[DFT-PBEsol] Co3Mn in #221 (remark: not the ground state; doubtful): density = 9.678 g/cm³, mean distance to the nearest neighbour = 2.413 Å, lattice constant a = 3.413 Å, shortest distance from Co to another atom = 2.413 Å
[DFT-PBEsol] Au3CsSe2 in #164: density = 8.255 g/cm³, mean distance to the nearest neighbour = 2.655 Å, lattice constant a = 6.158 Å, lattice constant c = 5.402 Å, mean distance from the Se site to its 3 nearest neighbours = 2.447 Å [measured: a = 6.281 Å (single crystal, single-crystal diffraction)]